DFT results

At the HSE level, IrPtPd2Ge4 (space group No. 6) shows an E_f of -0.57 eV atom⁻¹.
At the BEEF-vdW level, Mn4C (space group No. 221) shows a near-Fermi-level density of states (DOS, window half-width ≈ 0.4 eV) of 1.375 states/eV per atom, a spin polarisation of the electronic states near the Fermi level of 28.05 % and a largest single-site spin moment (m_max) of 3.282 μ_B.
At the HSE level, the (10-10) face of Ta4W5 (space group No. 164) (11.7 Å film) shows a work function φ of 4.14 eV.
At the vdW-DF2 level, a neutral palladium-on-tin antisite in Pd4NiCuSn2 (space group No. 47) (32-atom cell, from the pure elements) (remark: doubtful: it includes the strain energy of another functional's geometry) shows a formation enthalpy of -0.37 eV.
At the PET-OMat-S (machine-learned potential) level, Sc4Co2Au (space group No. 166) shows a C44 of 45.67 GPa, a Hill-averaged Poisson ratio of 0.347, a polycrystalline longitudinal sound velocity of 4.558 km/s, a speed of sound (shear waves, polycrystal) of 2.205 km/s and a ΘD (elastic) of 280.0 K.
At the r²SCAN level, arsenic substituting for iridium in CsCl-type IrAl (1 in 16) shows a near-Fermi-level density of states (DOS, window half-width ≈ 0.4 eV) of 0.278 states/eV per atom.
At the HSE level, boron substituting for carbon in tetragonal YC2 (1 in 16) shows a substitution energy E_sub of 0.38 eV.
At the HISS level, TlNiO3 (space group No. 62) shows a theoretical Eg of 0.00 eV.
According to r²SCAN, a neutral missing gold atom in Pd9Ni2Au (space group No. 123) (48-atom cell, from the pure elements) has a formation enthalpy of 1.53 eV.
According to HSE, hafnon (HfSiO4) has an E_f of -3.39 eV atom⁻¹. Experimentally, it has a formation enthalpy of -2050 kJ/mol, or -3.542 eV/atom (powder, 298 K, drop solution calorimetry).
At the GGA-PBEsol level, zirconium substituting for vanadium in zircon GdVO4 (25% Zr) shows a cell spin magnetic moment of 27 μ_B and a largest single-site spin moment (m_max) of 6.875 μ_B.
According to r²SCAN, the (100) face of Cd2SnSiP4 (space group No. 82) (11.5 Å film) has a theoretical Eg of 1.12 eV.